First-principles data

[PBEsol] Ba2SnGe (Amm2), +1.5% biaxial strain in the (001) plane (remark: without LO-TO splitting): highest zone-center phonon = 161 cm-1
[r²SCAN] A15 V3Ir (Pm-3n), -1.5% uniaxial strain along [001] (remark: without LO-TO splitting): highest zone-center phonon = 353 cm-1
[r²SCAN] monoclinic gallium oxide, pressurized to 15 GPa (remark: without LO-TO splitting): highest zone-center phonon = 821 cm-1 [experiment: Ga2O3 (beta, monoclinic, C2/m) at ambient pressure: highest zone-centre phonon 767.3 cm⁻¹ (293 K, polarized micro-Raman)]
[HSE06] Ba2SH2 (I4/mmm) (remark: without LO-TO splitting): highest zone-center phonon = 899 cm-1
[r²SCAN] NbRh2Cu (P4/mmm, #123) (remark: without LO-TO splitting): highest zone-center phonon = 228 cm-1
[HSE06] NiSn2 (Fm-3m) (remark: without LO-TO splitting): highest zone-center phonon = 167 cm-1
[LDA] laitakarite (Bi4Se3), +3% isotropic strain within the (0001) plane (remark: without LO-TO splitting): highest zone-center phonon = 155 cm-1
[SOGGA] Li2RbPS4 (I-42m) (remark: without LO-TO splitting): highest zone-center phonon = 538 cm-1
[PBEsol] Nb2MoAu (P4/mmm, #123) (remark: without LO-TO splitting): highest zone-center phonon = 241 cm-1
[optB88-vdW] AuSn2 (R-3m), +0.75% shear strain between [11-20] and [0001] (remark: without LO-TO splitting): highest zone-center phonon = 96 cm-1
[PBEsol] ZnO (zinc oxide) (R3m, #160) (remark: without LO-TO splitting): highest zone-center phonon = 541 cm-1 [experiment: ZnO (P63mc): highest zone-centre phonon 552 cm⁻¹ (the silent B1 mode, at 10 K, by inelastic neutron scattering, on a single crystal)]
[PBEsol] Mn2PtGe (P4/mmm), -1.2% uniaxial strain along [100] (remark: without LO-TO splitting): highest zone-center phonon = 274 cm-1
[PET-OMat-S (machine-learned potential)] NiBi2 (C2/m, #12), under uniaxial strain of +0.8% in the [001] direction (remark: without LO-TO splitting): highest zone-center phonon = 201 cm-1
[PET-MAD-S 1.6 (machine-learned potential)] CsKBr2 (R-3m, #166), pressurized to 2 GPa (remark: without LO-TO splitting): highest zone-center phonon = 145 cm-1
[PET-OMAD-S (machine-learned potential)] HfZr3Cu2 (P4mm), on the lattice of HfZr3Au2 (remark: without LO-TO splitting): highest zone-center phonon = 168 cm-1
[Stillinger-Weber (force field)] CdZn3S3Te (P3m1), +1.5% uniaxial strain along [1-100], other dimensions held (remark: without LO-TO splitting): highest zone-center phonon = 434 cm-1
[r²SCAN] Mg4Mn4Si3Ge (I4mm, #107), under uniaxial strain of +1.5% in the [110] direction (remark: not the ground state; doubtful: the cells may be in different spin or electronic states, so their differences needn't come from the stated change; without LO-TO splitting): highest zone-center phonon = 339 cm-1
[r²SCAN] Ti3AuN (Pm-3m, #221), +2% isotropic strain within the (001) plane (remark: without LO-TO splitting): highest zone-center phonon = 680 cm-1
[r²SCAN] AlB4N5 (I-4m2, #119), under uniaxial strain of +2% in the [110] direction (remark: without LO-TO splitting): highest zone-center phonon = 1199 cm-1
[MACE-MPA-0 (machine-learned potential)] CdPb3Se3Te (R3m) (remark: without LO-TO splitting): highest zone-center phonon = 148 cm-1
[LDA] CaMgAsCl (R-3m, #166), pressurized to 1.5 GPa (remark: doubtful: it relaxed to a cell whose proportions differ from the given one's by over 8%; without LO-TO splitting): highest zone-center phonon = 304 cm-1
[r²SCAN] WSe3 (tungsten triselenide) (Im-3, #204), -3% isotropic strain within the (001) plane (remark: without LO-TO splitting): highest zone-center phonon = 295 cm-1
[PBEsol] Cs4AgI3 (Cmmm), at 2 GPa (remark: without LO-TO splitting): highest zone-center phonon = 95 cm-1
[PBEsol] CdAs2PbO6 (R3, #146) (remark: without LO-TO splitting): highest zone-center phonon = 721 cm-1
[rVV10] CaTe (calcium telluride) (Pm-3m, #221) (remark: without LO-TO splitting): highest zone-center phonon = 78 cm-1
[r²SCAN] LaPd2 (Fd-3m, #227) (remark: without LO-TO splitting): highest zone-center phonon = 225 cm-1
[PET-OMAD-S (machine-learned potential)] Al3P2As (Pmn21, #31) (remark: without LO-TO splitting): highest zone-center phonon = 446 cm-1
[PBEsol] ZnSnP2 (P-4m2), +1.6% biaxial strain in the (001) plane (remark: without LO-TO splitting): highest zone-center phonon = 322 cm-1
[r²SCAN] SrCu4Sb2 (R-3m, #166), at the lattice parameters of SrCu4As2 (remark: without LO-TO splitting): highest zone-center phonon = 243 cm-1
[PET-OMat-S+D3(BJ) (machine-learned potential)] MgCdZn3O5 (R3m) (remark: without LO-TO splitting): highest zone-center phonon = 621 cm-1
[HSE06] Ga2PN (P4/mmm, #123), (001) in-plane biaxial strain of +2.4%, no out-of-plane cell relaxation (remark: without LO-TO splitting): highest zone-center phonon = 385 cm-1
[HSE06] CN (Pnnm), -3% biaxial strain in the (010) plane (remark: without LO-TO splitting): highest zone-center phonon = 1499 cm-1 [experiment: unstrained CN (Pbca): highest zone-centre phonon 2340 cm⁻¹ (20 K, Raman spectroscopy)]